Simulation summary

Task: estimate the GGA-PBE result for antiperovskite CdNNi3 (+2% (001) biaxial strain).
Answer: density of electronic states g(E) within roughly 0.2 eV on either side of the Fermi level 0.658 states/eV per atom, E_strain 8.270 meV/atom and mean in-plane normal stress in the tension-positive convention 5.186 GPa

Q: What does r²SCAN+SOC give for Al5TaTiV in P4/mmm, No. 123?
A: The enthalpy of formation is -0.36 eV atom⁻¹.

Task: estimate the LDA (VWN) result for T2-Al2C2Mg in P-3m1, No. 164 (uniaxial strain ε = -1% along [11-20]).
Answer: theoretical bandgap energy 1.70 eV

Q: What does LDA give for LiORb in P4/nmm, No. 129 (remark: doubtful)?
A: The directionally averaged hole effective mass (harmonic mean) is 1.349 m_e.

Q: What does PET-OMAD-S (machine-learned potential) give for AlB2-type B2Ti in P6/mmm, No. 191 (under 7.5 GPa)?
A: The cell volume per atom is 8.1 Å^3/atom.
In the lab, B2Ti (P6/mmm) at ambient pressure shows a volume of 8.55 Å³/atom (diffraction).

Q: What does GGA-PBE give for W7Ta in Pm-3 (remark: doubtful)?
A: The density of electronic states g(E) within roughly 0.2 eV on either side of the Fermi level is 0.520 states/eV per atom.

Q: What does r²SCAN give for CuSn2 in P-3m1, No. 164?
A: The cell volume per atom is 21.9 Å^3/atom.

Task: estimate the HSE06@PBE result for CaSiF6 in Fm-3m.
Answer: theoretical bandgap energy 9.70 eV